crystal	symmetry	system	theory	remark	result	lab value
NiSi2P3	Cc	-	MACE-MPA-0 (machine-learned potential)	-	E_form -0.29 eV/atom	-
Ga3Al5PAs7	Pm	-	r2SCAN	-	density 4.147 g cm⁻³; average nearest-neighbour interatomic distance 2.433 Å; unit-cell edge length a 6.912 Å; unit-cell edge length b 3.996 Å; cell parameter along the c axis 13.24 Å; interaxial angle β in the conventional cell 100.1 °	-
Sn3SeTe2	P-3m1	-	LDA	-	theoretical band-gap energy 0.00 eV	-
Rh7Ag	Fm-3m	-1.2% biaxial strain in the (001) plane	vdW-DF3-opt2	-	DOS near E_F (about ±0.2 eV) 1.579 states/eV per atom; E_strain 4.581 meV per atom; average of the two in-plane principal stresses (tension taken as positive) -4.339 GPa	-
Na3TaF8	C2/c	ε_biax = +1% in the (100) plane	PBEsol	-	average volume per atom 12.6 A^3/atom	unstrained Na3TaF8 (C2/c): volume = 12.28 Å³/atom (153 K, diffraction)
Ba2ScSnO6	Fm-3m	-	PET-OMat-S (machine-learned potential)	-	average volume per atom 14.9 A^3/atom	-
NaScBi2O6	R3	-	WC	-	electron band mass 0.53 m0	-
Hg2ZnSeTe2	P3m1	-	MACE-MPA-0 (machine-learned potential)	without LO-TO splitting	top zone-centre optical mode 161 cm⁻¹	-
Pb4STe3	P4/mmm	+2% uniaxial strain along [001], other dimensions held	HSE06	-	theoretical band-gap energy 0.58 eV	-
HfPtGe	P-62m	-	WC	-	DOS near E_F (about ±0.2 eV) 0.358 states/eV per atom	-
Cs2AgAuS2	P-6m2	-	LDA+SOC	-	lowest zone-centre optic mode frequency (negative when imaginary) 41.72 cm⁻¹	-
FePt	Pm-3m	-	SCAN+rVV10	not the ground state	net spin moment 1.78 μB/atom	FePt (L1_0, P4/mmm): saturation moment per atom = 1.7 μB (approximate value, magnetometry)